According to PBEsol, In substituting for Si in 3C-carborundum (1 out of 27) has a lattice constant a of 4.383 Å, a ⟨d⟩ from the doped site to its 4 NNs of 2.119 Å and a change in average atomic volume of 1.800 %.
According to PBE, a Pb2SnSeTe2(10-10) slab [P-3m1, trigonal] (slab thickness = 11.8 Å) has a surface energy σ of 0.31 J m-2.
At the PBEsol level, S substituting for As (site 2 of 2) in In3NAs2 [P3m1] (25% S) shows an electronic DOS in a window of about ±0.4 eV centered on the Fermi energy of 0.217 states/eV per atom.
According to PBE+D3(BJ), a neutral vacant S site (site 6 of 6) in WMoS3Se [P3m1, trigonal] (36-site supercell) has a computed largest gap near E_F of 0.404 eV and a computed gap between the highest occupied and lowest unoccupied levels of 0.404 eV.
At the LDA level, a neutral vacant In site in indium gallium phosphide (InGa2P3) [I-4m2, tetragonal] (30-site supercell) shows a net spin magnetic moment per cell of 1.015 μ_B and a max. atomic spin moment m_s of 0.164 μ_B.
At the MACE-MPA-0 (machine-learned potential) level, PaSO [F-43m] shows a cell volume per atom of 18.4 Å³ per atom.
According to MACE-MPA-0 (machine-learned potential), a (010)-oriented surface of tungsten chromium silicide (WCrSi4) [C2/m, monoclinic] (slab thickness = 9.4 Å) has a surface energy σ of 2.25 J m-2.
According to PBE, a neutral vacant C site (next to 3 Hf and 2 Ta) in tantalum hafnium carbide (TaHfC2) [P-6m2, hexagonal] (32-site supercell) has a mean outward relaxation of the nearest neighbours around the defect of 0.018 Å and a largest displacement of a host atom of 0.139 Å.
According to PBE, a bcc elemental iron(001) slab (slab thickness = 8.5 Å) has an electronic DOS in a window of about ±0.2 eV centered on the Fermi energy of 1.154 states/eV per atom, an electron spin polarization in an energy window around E_F of -39.87 % and a max. atomic spin moment m_s of 2.955 μ_B.
At the r2SCAN level, a (11-20) film of CdSiAs2 (about 8 Å thick (on the ordered crystal's own axes)) shows an electron affinity of 4.57 eV.
Experimentally, BiVO4 (I41/amd) has a volume of 14.63 Å³/atom (diffraction). At the PBEsol level, tetragonal zircon BiVO4 [I41/amd] shows a cell volume per atom of 14.3 Å³ per atom.
At the LDA level, a tetragonal germanium oxide(100) slab (slab thickness = 8.9 Å) shows an ionisation energy of 8.65 eV.